{"compound": "Ag₂LiScCl₆", "space_group": "Fm3̄m, No. 225", "system": "pressure: 6 GPa", "method": "r²SCAN", "reciprocal of the direction-averaged inverse hole effective mass [mₑ]": 1.160}
{"compound": "Al", "space_group": "Fm3̄m, No. 225", "method": "LDA", "DOS within ~0.2 eV of EF [states/eV per atom]": 0.392, "average Fermi velocity [10⁵ m/s]": 15.12, "Drude ħω_p (rms average over x, y and z) [eV]": 12.58, "direction-averaged resistivity scaling figure of merit (ρ0λ) [10⁻¹⁶ Ω m²]": 4.935, "experiment": "plasma energy = 15.2 eV (from fit of measured dielectric function to free-electron model, optical), product of resistivity and mean free path = 7.6 10⁻¹⁶ Ω m² (single crystal, by Fuchs' model, residual resistivity against thickness)"}
{"compound": "BiSb3Se6", "system": "sheet", "method": "PBE", "computed E_gap [eV]": 1.21}
{"compound": "RbKFeO2", "space_group": "P212121", "method": "PBE+U", "net magnetization [μB per atom]": 0.00}
{"compound": "Ta₂NbPAs₂", "space_group": "Pm, No. 6", "method": "PBEsol", "volume [A^3/atom]": 17.6}
{"compound": "Na2CO3", "space_group": "C2/m", "method": "r²SCAN", "volume [A^3/atom]": 11.2, "experiment": "volume = 11.52 Å³/atom (diffraction)"}
{"compound": "Y₂AlN₃", "space_group": "P3̄m1, No. 164", "system": "pressure: 8 GPa", "method": "WC", "volume [A^3/atom]": 11.9}
{"compound": "ZnS", "space_group": "P6₃/mmc, No. 194", "method": "PBEsol+D3(BJ)", "remark": "doubtful: it includes the strain energy of another functional's geometry", "ΔE relative to R3m [meV/atom]": 243.5}
{"compound": "Sn5SeTe4", "space_group": "C2/m", "method": "revPBE", "remark": "doubtful: the gap is so narrow that the bands may be crossed or inverted", "computed direct band gap [eV]": 0.138}
{"compound": "Zn5SSe2Te2", "space_group": "R3m", "method": "PBE", "volume [A^3/atom]": 25.2}
{"compound": "La₂ScTiO₆", "space_group": "Fm3̄m, No. 225", "method": "r²SCAN", "volume [A^3/atom]": 12.8}
{"compound": "YScSi₂O₇", "space_group": "C2/c, No. 15", "system": "C2 configuration, 33% heteroatomic pairs", "method": "r²SCAN", "remark": "doubtful", "reciprocal of the direction-averaged inverse hole effective mass [mₑ]": 2.850}
{"compound": "K2CuBiBr6", "space_group": "Fm-3m", "system": "on the lattice of K2CuBiI6", "method": "PBE", "mean nearest-neighbor separation [angstrom]": 3.201, "average distance from the Br site to its 2 nearest neighbors [angstrom]": 2.969}
{"compound": "SnZnO₂", "space_group": "Pm, No. 6", "system": "pressure: 1.5 GPa", "method": "rev-vdW-DF2", "a [angstrom]": 4.380, "length of lattice vector b [angstrom]": 3.303, "lattice constant c [angstrom]": 5.191, "D_calc [g/cm^3]": 5.223, "mean nearest-neighbor separation [angstrom]": 1.958}
{"compound": "ordered Zr₀.₅Hf₀.₅S₂", "space_group": "R3̄m, No. 166", "method": "PBE", "remark": "doubtful: it includes the strain energy of another functional's geometry", "formation energy [eV atom⁻¹]": -1.34}
{"compound": "Ag₄AsCl", "space_group": "R3̄m, No. 166", "method": "PET-MAD-S 1.6 (machine-learned potential)", "frequency of the lowest Γ-point optical mode (negative values denote imaginary frequencies) [1/cm]": -27.49}
{"compound": "CuZnO₂", "space_group": "P3m1, No. 156", "method": "MACE-MPA-0 (machine-learned potential)", "compression modulus [GPa]": 128}
{"compound": "BN", "space_group": "P6₃/mmc, No. 194", "system": "ε_biax = +1% in the (0001) plane", "method": "rVV10", "volume [A^3/atom]": 9.4, "experiment": "unstrained BN (P63/mmc): volume = 9.04 Å³/atom (diffraction)"}
{"compound": "YSc2InN4", "space_group": "P4mm", "system": "-0.75% biaxial strain in the (001) plane", "method": "PBEsol", "frequency of the lowest Γ-point optical mode (negative values denote imaginary frequencies) [1/cm]": 108.4}
{"compound": "ordered WS₀.₇₅Se₁.₂₅", "space_group": "Pm, No. 6", "system": "[010]–[001] shear strain: +1.2%", "method": "LDA", "computed E_gap [eV]": 0.80}
{"compound": "wurtzite H₄NF", "system": "ε_biax = -1% in the (0001) plane", "method": "LDA", "remark": "doubtful", "reciprocal of the direction-averaged inverse hole effective mass [mₑ]": 5.438}
{"compound": "Na2ZnSiO4", "space_group": "C2221", "method": "MACE-MPA-0+D3(BJ) (machine-learned potential)", "volume [A^3/atom]": 12.9, "experiment": "Na2ZnSiO4 (Pc): volume = 12.51 Å³/atom (diffraction)"}
{"compound": "ordered Si₀.₅Ge₀.₅", "space_group": "C2/m, No. 12", "system": "ε_biax = +0.75% in the (100) plane", "method": "GFN1-xTB (tight binding)", "volume [A^3/atom]": 23.3}
{"compound": "WPt₃", "space_group": "I4/mmm, No. 139", "system": "ε_biax = -1.5% in the (001) plane", "method": "r²SCAN", "DOS within ~0.2 eV of EF [states/eV per atom]": 0.575, "average Fermi velocity [10⁵ m/s]": 5.155, "strain energy [meV/atom]": 8.122, "average in-plane normal stress (+ tensile, − compressive) [GPa]": -6.177}